Simulation summary

Compound; Space group; Case; observed; Method; Remark; ω_max(Γ) [1/cm]
Pb3Se5Sn3Te; C2/m; -; -; PET-OMAD-S (machine-learned potential); without LO-TO splitting; 136
C5H11NO2; P21/c; at 2 GPa; -; MACE-MPA-0+D3(BJ) (machine-learned potential); without LO-TO splitting; 3456
Br2Cl4Rb2S; I4/mmm; -; -; PET-OMat-S (machine-learned potential); without LO-TO splitting; 323
BN2Sc; P3m1; -; -; DFT (PBEsol); without LO-TO splitting; 1064
Cd2MnReO6; Fm-3m; -; -; CHGNet 0.3.0 (machine-learned potential); without LO-TO splitting; 811
AlCdCuO3; Cm; -; -; SevenNet-l3i5 (machine-learned potential); without LO-TO splitting; 710
Br12Na4Pb3Sn; I4/m; -; -; MACE-MPA-0+D3(BJ) (machine-learned potential); without LO-TO splitting; 187
Ga2N5ScY2; Imm2; -; -; DFT (PBEsol); without LO-TO splitting; 652
willemite-II N4Si3; I-43d; +1% biaxial strain in the (001) plane; unstrained N4Si3 (P63/m): highest zone-centre phonon 1047 cm⁻¹ (Raman); DFT (PBEsol); without LO-TO splitting; 911
O6Pb2SnTi; Pmm2; -; -; DFT (PBEsol); without LO-TO splitting; 715
Cd4SnTe5; R3m; -; -; SevenNet-l3i5+D3(BJ) (machine-learned potential); without LO-TO splitting; 158
Ba4BiTe2Br; I4/mmm; -; -; PET-OMAD-S+D3(BJ) (machine-learned potential); without LO-TO splitting; 114
TiZr3O8; P-4m2; -; -; DFT (PBEsol); without LO-TO splitting; 673
AuCs5O2Se; P4/mmm; -; -; MACE-MPA-0 (machine-learned potential); without LO-TO splitting; 508
CCdFNaO3; P-6m2; -; -; SevenNet-0+D3(BJ) (machine-learned potential); without LO-TO splitting; 1409
Fe4IrTi; F-43m; -; -; MACE-MPA-0 (machine-learned potential); without LO-TO splitting; 284